Calculated properties

At the DFT-r2SCAN level, the (010) surface of RbCl2F (Cm) (11.5 Å film) shows a calculated smallest direct gap of 3.143 eV.
At the DFT-HSE06 level, a (100)-oriented surface of MgBaAsF (P4/nmm) (d_slab = 6.5 Å) shows a calculated smallest direct gap of 1.705 eV.
At the DFT-HSE06 level, a (0001)-oriented surface of Ag2SrS2 (P-3m1) (d_slab = 13.8 Å) shows a calculated smallest direct gap of 1.846 eV.
According to DFT-HSE06, a (100)-oriented surface of RbICl (P-1) (d_slab = 18.3 Å) has a calculated smallest direct gap of 2.953 eV.
According to DFT-HSE06, InAl4N5 (I-4) has a calculated smallest direct gap of 4.156 eV. As measured, Al0.8In0.2N (alloy, P63mc) has a band gap of 4.44 eV (film, in the basal plane, 300 K, spectroscopic ellipsometry).
According to HISS, a (11-20)-oriented surface of ordered BaAgAs0.5Sb0.5 (P-6m2) (d_slab = 9.4 Å) has a calculated smallest direct gap of 1.205 eV.
At the DFT-HSE06 level, a sheet of CaGe2As2 (R-3m) (2 layers) shows a calculated smallest direct gap of 0.521 eV.
According to HSE06+D3, SnSe2 (tin(IV) selenide) (R-3m) has a calculated smallest direct gap of 1.459 eV. Measurements on SnSe2 (CdI2 type, P-3m1) find a smallest direct gap of 1.62 eV (single crystal, 300 K, forbidden direct transitions, optical absorption edge).
According to HISS, a (100)-oriented surface of NbTl2CsTe4 (I-42m) (d_slab = 16.4 Å) has a calculated smallest direct gap of 2.118 eV.
According to HSE12s, the (010) surface of CsH2N (P21/m) (10.4 Å film) has a calculated smallest direct gap of 2.844 eV.
According to DFT-HSE06, a (010)-oriented surface of BaCs2I4 (C2/m) (d_slab = 5.1 Å) has a calculated smallest direct gap of 4.951 eV.
According to HISS, a (110) slab of ordered Rb0.2K0.8F (roughly 11 Å in thickness, a {321} face of the cubic parent, outermost potassium substituted with cesium) has a calculated smallest direct gap of 6.744 eV.
According to LAK, a (001) slab of SrS (strontium sulphide) (thickness ~15 Å, Cd replacing the outermost Sr atoms) has a calculated smallest direct gap of 1.557 eV.
According to DFT-HSE06, the (010) surface of LuH2O2Cl (P21/m) (3.5 Å film) has a calculated smallest direct gap of 5.973 eV.
According to HSE06+D3(BJ), a sheet of AgC4N3 (Ima2) (2 layers) has a calculated smallest direct gap of 4.542 eV and a hole mass (harmonic mean over directions) of 4.264 m_e.
According to r2SCAN+D3(BJ), Sn4HfS9Se (Cm) has a calculated smallest direct gap of 1.277 eV.
At the rVV10 level, the (010) surface of SrSO3 (P21/m) (10.5 Å film) shows a calculated smallest direct gap of 4.058 eV.
At the DFT-r2SCAN level, a (100)-oriented surface of BeGeN2 (Pna2_1) (d_slab = 7.7 Å) shows a calculated smallest direct gap of 1.706 eV. In the lab, bulk BeGeN2 (Pmc21) shows a band gap of 4.9 eV (powder, diffuse reflectance).
At the HSEsol level, ordered AlP0.25As0.25Sb0.5 (Cm) shows a calculated smallest direct gap of 1.599 eV.
At the DFT-HSE06 level, the (100) surface of K2NaNbO4 (I-4) (11.4 Å film) shows a calculated smallest direct gap of 4.646 eV.
At the rVV10 level, a sheet of Al2Se3 (P3m1) (2 layers) (remark: doubtful: the gap is so narrow that the bands may be crossed or inverted) shows a calculated smallest direct gap of 0.297 eV. When bulk Al2Se3 (wurtzite, P63mc) is measured, the band gap is 3.1 eV (298 K).
At the HSE06+D3 level, a sheet of In2S3 (Cm) (1 layer) shows a calculated smallest direct gap of 2.708 eV. As measured, bulk In2S3 (β, I41/amd) has a smallest direct gap of 2.03 eV (300 K, optical).
At the r2SCAN+SOC level, the (001) surface of SrAg2GeS4 (I222) (7.6 Å film) shows a calculated smallest direct gap of 2.021 eV.
According to DFT-r2SCAN, a (10-11)-oriented surface of Zn2CaSb2 (P-3m1) (d_slab = 13.6 Å) has a calculated smallest direct gap of 0.748 eV. In experiments on bulk Zn2CaSb2 (P-3m1), the band gap is 0.26 eV (polycrystal, thermal gap from the Seebeck maximum).
At the sX-LDA level, the (11-20) surface of AlBN2 (R3m) (8.5 Å film) shows a calculated smallest direct gap of 3.463 eV.
At the HSE06+D3 level, a two-dimensional crystal of Zr3S2Se3Te (Cm) (layer count 1) shows a calculated smallest direct gap of 0.804 eV.
At the DFT-r2SCAN level, a sheet of ZrSeTe (P21/m) (1 layer) (remark: doubtful: the gap is so narrow that the bands may be crossed or inverted) shows a calculated smallest direct gap of 0.315 eV.
At the DFT-r2SCAN level, a (11-20)-oriented surface of BiSn3LiTe5 (R3m) (d_slab = 6.6 Å) shows a calculated smallest direct gap of 0.499 eV.
At the HISS+SOC level, a two-dimensional crystal of Na2H6PtO6 (P-3) (layer count 2) shows a calculated smallest direct gap of 5.773 eV.
According to DFT-HSE06, a (010)-oriented surface of GaInTe3 (P2_1/c) (d_slab = 8.1 Å) has a calculated smallest direct gap of 1.790 eV.
According to DFT-PBEsol, the (110) surface of SnSi2Ge3 (Cmc21) (7.9 Å film, hydrogen-capped) has a calculated smallest direct gap of 1.477 eV.
At the r2SCAN+rVV10 level, a (100)-oriented surface of In2AgNaTe4 (I-42m) (d_slab = 16.0 Å) shows a calculated smallest direct gap of 0.598 eV.